Simulation summary

According to DFT (r2SCAN), GdRhH6 (R-3m, rhombohedral) has an incompressibility of 80 GPa.
At the MACE-MPA-0+D3(BJ) (machine-learned potential) level, Cs2SnHgBr6 (R-3) shows an incompressibility of 25 GPa.
According to DFT (PBEsol), MgLu2Ag (Fm-3m) has an incompressibility of 63 GPa.
According to hybrid DFT (HSE06), TiPd7 (Fm-3m, cubic) has an incompressibility of 184 GPa.
At the DFT (PBEsol) level, SnPb2SiO8 (C2/m) shows an incompressibility of 167 GPa.
According to DFT (PBEsol), Cu3AgCl4 (I-42m, tetragonal) has an incompressibility of 56 GPa.
At the r²SCAN+rVV10 level, SnGeSb2Te5 (R3m, rhombohedral) shows an incompressibility of 32 GPa.
At the DFT (r2SCAN) level, MoRh2Cu (I4/mmm, tetragonal) shows an incompressibility of 263 GPa.
At the PET-OMAD-S (machine-learned potential) level, Ta2TiSi2C5 (P3m1, trigonal) shows an incompressibility of 197 GPa.
At the PET-OMat-S (machine-learned potential) level, ordered BaMg1.5Cd0.5Ge2 (C222, orthorhombic) shows an incompressibility of 41 GPa.
At the DFT (PBEsol) level, ordered Ga1.5Al0.5PN (Pmm2, orthorhombic) shows an incompressibility of 120 GPa.
At the DFT (PBEsol) level, RbIn2TlSe4 (P-6m2, hexagonal) shows an incompressibility of 43 GPa.
At the DFT (PBEsol) level, Pb4CdS5 (I4/m, tetragonal) shows an incompressibility of 60 GPa.
At the hybrid DFT (HSE06) level, PbSb2SnO6 (R3, rhombohedral) shows an incompressibility of 50 GPa.
According to PET-OMAD-S (machine-learned potential), RuIn2 (Fddd, orthorhombic) has an incompressibility of 130 GPa.
At the PET-MAD-S 1.6+D3(BJ) (machine-learned potential) level, Ga7P3AsSb3 (R3m, rhombohedral) shows an incompressibility of 64 GPa.
At the SevenNet-l3i5 (machine-learned potential) level, W3V (Cmmm) shows an incompressibility of 313 GPa.
At the PET-MAD-S 1.6 (machine-learned potential) level, HgTl2SnBr4 (C2/m, monoclinic) shows an incompressibility of 16 GPa.
According to MACE-MPA-0 (machine-learned potential), Mg2InNbO6 (R3, rhombohedral) has an incompressibility of 151 GPa.
At the SevenNet-0 (machine-learned potential) level, Sr5Te4Se (C2/m) shows an incompressibility of 31 GPa.
As measured, YAlO3 (Pnma) has a bulk modulus of 192 GPa (isothermal equation of state from diffraction to 8.8 GPa). At the PET-OMat-S (machine-learned potential) level, YAlO3 (Pmc21) shows an incompressibility of 147 GPa.
At the DFT (r2SCAN) level, MgSc2In (Fm-3m) shows an incompressibility of 65 GPa.
At the HSE12s level, Ti2CuPb (P4/mmm) shows an incompressibility of 112 GPa.
At the hybrid DFT (HSE06) level, LaPdAs (I4_1md, tetragonal) shows an incompressibility of 100 GPa.
At the SevenNet-0 (machine-learned potential) level, BeHgGeTe4 (I-4) shows an incompressibility of 27 GPa.
At the PET-OMAD-S (machine-learned potential) level, CdAgPt2In2 (P-4m2, tetragonal) shows an incompressibility of 102 GPa.
At the SevenNet-l3i5 (machine-learned potential) level, ordered Rb0.5Cs0.5CdAs (P-3m1, trigonal) shows an incompressibility of 20 GPa.
According to PET-OMAD-S (machine-learned potential), CuAu3In8 (Pm-3m) has an incompressibility of 68 GPa.
According to SOGGA, VRuCo2 (P4/mmm, tetragonal) has an incompressibility of 293 GPa.
At the rVV10 level, Be2Br3I (Cm) shows an incompressibility of 13 GPa.
At the DFT (PBEsol) level, YNi2Al (P4/mmm, tetragonal) shows an incompressibility of 115 GPa.
At the PET-OMAD-S (machine-learned potential) level, LiAlS2 (P-4m2) shows an incompressibility of 50 GPa.